Simulation summary

* NaYF$_{4}$ (sodium yttrium fluoride), (11$\bar{2}$0)-oriented film, t$_{film}$ ≈ 8 Å, surface ∥ parent {110}_cubic, outermost Y → Sb: PBEsol computed minimum vertical band gap 4.748 eV
* orthorhombic BaZnF$_{4}$ (barium zinc fluoride) (Cmc2$_{1}$), (010)-oriented surface, 14.6 Å thick: B3LYP computed minimum vertical band gap 7.251 eV
* GaAlN2, (110) film, about 8 Å thick ({100} on the underlying cubic axes): HSE06 computed minimum vertical band gap 2.986 eV
* orthorhombic Li$_{2}$GeO$_{3}$ (lithium metagermanate) (Cmc2$_{1}$), (100)-oriented surface, 9.6 Å thick: WC computed minimum vertical band gap 3.768 eV [measured: bulk Li2GeO3 (Cmc21): optical gap = 6.0 eV]
* rutile germanium dioxide (P4$_{2}$/mnm), (110)-oriented surface, 6.3 Å thick: HSE06@PBE computed minimum vertical band gap 3.446 eV [measured: bulk GeO2 (rutile, P42/mnm): band gap = 4.6 eV (single crystal, spectroscopic ellipsometry)]
* CdSe (cadmium selenide), (110)-oriented film, ca. 13 Å thick: MS2 computed minimum vertical band gap 1.392 eV
* monoclinic WTiO$_{4}$ (P2$_{1}$/c), (001)-oriented surface, 9.9 Å thick: optB88-vdW computed minimum vertical band gap 0.552 eV
* rhombohedral InSbSeTe$_{2}$ (R3m): HSE06 computed minimum vertical band gap 1.071 eV
* Sc$_{2}$AlN$_{3}$, (10$\bar{1}$0)-oriented film, t$_{film}$ ≈ 8 Å, surface ∥ parent {211}_cubic, outermost Sc → Ga: PBEsol (remark: doubtful: the gap is so narrow that the bands may be crossed or inverted) computed minimum vertical band gap 0.159 eV
* rhombohedral ordered Sn$_{0.5}$Ge$_{0.5}$ (R$\bar{3}$m), (0001)-oriented surface, slab thickness 21.2 Å, H-passivated: RPBE (remark: doubtful: the gap is so narrow that the bands may be crossed or inverted) computed minimum vertical band gap 0.113 eV
* rhombohedral MoAsBr (R3m): HSE06@PBE computed minimum vertical band gap 1.450 eV
* orthorhombic In$_{3}$Al$_{2}$As$_{2}$Sb$_{3}$ (Imm2), (100)-oriented surface, 6.7 Å thick: rev-vdW-DF2 (remark: doubtful: the gap is so narrow that the bands may be crossed or inverted) computed minimum vertical band gap 0.518 eV
* cotunnite (lead chloride) (Pnma): LDA computed minimum vertical band gap 3.728 eV [measured: band gap = 4.86 eV (probably a direct gap, at an unstated temperature, from optical spectra, on microcrystals embedded in NaCl)]
* rhombohedral LaI$_{3}$ (lanthanum iodide) (R$\bar{3}$), 2D slab, 2 layers thick: HSE06@PBE computed minimum vertical band gap 5.021 eV
* Ge3H, sheet, with F for the outermost H: PBEsol computed minimum vertical band gap 0.174 eV
* monoclinic ordered GeS$_{0.2}$Te$_{0.8}$ (Cm), (010)-oriented surface, 8.2 Å thick: HSE06@PBE (remark: doubtful) computed minimum vertical band gap 1.121 eV
* monoclinic ordered Al$_{0.75}$Ga$_{0.25}$P (Cm): PBE0@PBE computed minimum vertical band gap 3.148 eV
* CdAs, (010)-oriented film, approx. thickness 8 Å, Bi instead of the outermost As: r2SCAN computed minimum vertical band gap 0.604 eV
* θ-alumina (C2/m), (001)-oriented surface, 10.9 Å thick: HSE06 computed minimum vertical band gap 4.485 eV [measured: bulk Al2O3 (R-3c): band gap = 8.8 eV]
* trigonal TiSiC$_{2}$ (P3m1), (11$\bar{2}$0)-oriented surface, 8.0 Å thick: r2SCAN computed minimum vertical band gap 0.919 eV
* MgZn$_{2}$S$_{3}$, (010)-oriented film, t$_{film}$ ≈ 12 Å, surface ∥ parent {110}_cubic, outermost S → Te: PBE0@PBE computed minimum vertical band gap 2.782 eV
* chalcopyrite silver indium telluride, (110)-oriented surface, 9.3 Å thick: HSE06@PBE computed minimum vertical band gap 1.645 eV [measured: bulk AgInTe2 (I-42d): smallest direct gap = 1.12 eV (300 K, absorption)]
* α-Sn (Fd-3m), (110) surface, 9.4 Å film, hydrogen-capped: r2SCAN computed minimum vertical band gap 0.591 eV [measured: bulk Sn (Fd-3m): band gap = 0 eV (at an unstated temperature)]
* alpha-zinc diphosphide, (001)-oriented surface, 18.4 Å thick: HSE06@PBE computed minimum vertical band gap 2.466 eV [measured: bulk ZnP2 (P41212): smallest direct gap = 2.46 eV (optical spectra)]